Computed values

LiTeTl (Pnma, #62) by r2SCAN+rVV10 → volume 27.1 Å³/atom
AgCsF6Fe (P4/nmm, #129) by r2SCAN+U → volume 17.4 Å³/atom [expt.: AgCsF6Fe (Pnma): volume = 16.27 Å³/atom (diffraction)]
baddeleyite-type niobium oxynitride by GGA-PBE → volume 10.9 Å³/atom [expt.: volume = 10.65 Å³/atom (diffraction)]
Ge3Ni2Ta5 (P2_1/m, #11) by r²SCAN → volume 15.4 Å³/atom
double perovskite Ba2LiO6Os by r²SCAN → volume 13.3 Å³/atom [expt.: volume = 13.31 Å³/atom (diffraction)]
Fe2H4Mg3O8 (P-3m1, #164) by r2SCAN+rVV10 → volume 9.8 Å³/atom
BCeNi4 (P6/mmm, #191), spin-unpolarized by r²SCAN → volume 12.3 Å³/atom
Br6Cs2NaSb (Fm-3m, #225) by r2SCAN+rVV10 → volume 35.5 Å³/atom
PdSnTh (R3m, #160) by r²SCAN → volume 25.1 Å³/atom
CuLiSe4Y2 (Pm, #6) by HSE06 → volume 24.1 Å³/atom
Ru2Ge (Pnma) by r2SCAN+rVV10 → volume 13.6 Å³/atom
CuHfKS3 (Cmcm, #63) by r2SCAN+rVV10 → volume 20.8 Å³/atom
Cs2NiO3 (Cmcm, #63) by r2SCAN+U → volume 19.2 Å³/atom
CdPrSb2 (P4/nmm, #129) by r2SCAN+rVV10 → volume 27.2 Å³/atom
YScO3 (yttrium scandate) (Ibca, #73) by r²SCAN → volume 13.4 Å³/atom
perovskite KNiF3 (Pm-3m) by r²SCAN → volume 12.9 Å³/atom
Ga2Te4Zr (P-3m1, #164) by r²SCAN → volume 32.1 Å³/atom
alpha-MgH2 (P42/mnm) by r²SCAN → volume 10.0 Å³/atom [expt.: volume = 10.27 Å³/atom (diffraction)]
B6Ca2Pt9 (P6/mmm, #191) by r²SCAN → volume 15.0 Å³/atom
K2S (potassium sulphide) (Fm-3m, #225) by r2SCAN+rVV10 → volume 33.2 Å³/atom [expt.: volume = 33.65 Å³/atom (diffraction)]
Cu4MgY (F-43m, #216) by r²SCAN → volume 15.3 Å³/atom
BaCuS3Y (Cmcm, #63) by r2SCANh → volume 23.1 Å³/atom
CuPd4Zn3 (P4/mmm, #123), spin-unpolarized by r²SCAN → volume 13.7 Å³/atom
Au2ClRb3 (Cmcm, #63) by r2SCAN+rVV10 → volume 34.3 Å³/atom
Hf2Zr (P-62m, #189) by r²SCAN → volume 22.7 Å³/atom
Fe3Li2O8Ru (Cc, #9) by HSE06 → volume 10.2 Å³/atom
β-sodium metaaluminate by GGA-PBE → volume 12.8 Å³/atom
AlCl2F (Immm, #71) by optB86b-vdW → volume 18.2 Å³/atom
VF2 (vanadium(II) fluoride) (P-31m, #162) by r2SCAN+rVV10 → volume 11.9 Å³/atom [expt.: VF2 (P42/mnm): volume = 12.44 Å³/atom (diffraction)]
Ca2H4Ru (P4_2/mnm, #136) by r2SCANh → volume 12.6 Å³/atom
GaRbSnTe4 (I222, #23), spin-unpolarized by r2SCAN+rVV10 → volume 38.6 Å³/atom
KS3Ta (P6_3mc, #186) by r²SCAN → volume 25.7 Å³/atom